Calculations on ordered Mg0.5Zn0.5O (I-42d) with r2SCAN yield a formation energy from the elements of -2.28 eV atom⁻¹. With r2SCAN, we obtain for ScInN2 (P4/nmm) a formation energy from the elements of -1.06 eV atom⁻¹. With SCAN, we obtain for ordered K0.5Na1.5O (Pn-3m) a formation energy from the elements of -1.28 eV atom⁻¹. With r2SCAN+rVV10, we obtain for ordered AgAl0.5In0.5Te2 (I-4) (remark: doubtful: it includes the strain energy of another functional's geometry) a formation energy from the elements of -0.36 eV atom⁻¹. With LAK, we obtain for low-temperature LaIr2Si2 (remark: doubtful: it includes the strain energy of another functional's geometry) a formation energy from the elements of -1.11 eV atom⁻¹. Calculations on B2 TiRu with PBE+SOC yield a formation energy from the elements of -0.74 eV atom⁻¹. Experiment gives it a formation enthalpy of -154 kJ/mol (by calorimetry). With PET-OMat-S (machine-learned potential), we obtain for TiWN (I41md) a formation energy from the elements of -0.75 eV atom⁻¹. Calculations on TaW3 (Cmmm) with PBEsol yield a formation energy from the elements of -0.06 eV atom⁻¹.